Calculated properties

Formula & Space group & Case & expt. & Method & Result \\
\hline
CuAu-ordered GaP₀.₅As₀.₅ & - & - & - & GGA-PBEsol & polycrystalline transverse sound velocity 3.166 km/s; ΘD (elastic) 377.0 K \\
NbTiN₂ (niobium titanium nitride) & R3m, No. 160 & - & - & PET-MAD-S 1.6 (machine-learned potential) & lowest Γ-point phonon frequency excluding acoustic modes (imaginary reported as negative) 122.7 cm-1 \\
orthorhombic iron diselenide & - & uniaxially strained by +2% along [001] & unstrained FeSe2 (Pnnm): thermal conductivity = 7.96 W/(m K) (polycrystal, 99.7% dense, 300 K, less the electrons' part, laser flash) & GGA-PBEsol & lowest Γ-point phonon frequency excluding acoustic modes (imaginary reported as negative) 150.3 cm-1; lattice thermal conductivity at 300 K, averaged over x, y and z 28.14 W/m-K; direction-averaged lattice contribution to the thermal conductivity at 300 K with every element isotopically pure 33.30 W/m-K \\
chalcopyrite zinc germanium phosphide & I4̄2d, No. 122 & - & hole mass = 0.5 m_e (260 to 430 K, transport) & revTPSS & directionally averaged hole effective mass (harmonic mean) 0.198 m0 \\
CaCN2 & R-3m & - & volume = 14.54 Å³/atom (diffraction) & GGA-PBEsol & cell volume per atom 14.3 Å³/atom \\
zinc-blende lithium iodide & F4̄3m, No. 216 & - & - & PET-OMAD-S (machine-learned potential) & E − E_rocksalt 9.12 meV/atom \\
hexagonal Na3Sb & P63/mmc & -1% biaxial strain in the (0001) plane & Na3Sb (hexagonal, P63/mmc): band gap = 1.1 eV (n-type photocathode) & PBE0@PBE & calculated lowest direct bandgap 1.638 eV \\
rock-salt calcium sulfide & - & biaxial ε∥ = +1.6%, (001) plane & - & GGA-PBEsol & aggregate compressional wave velocity VP 6.427 km/s; polycrystalline transverse sound velocity 3.894 km/s; ΘD (elastic) 451.0 K \\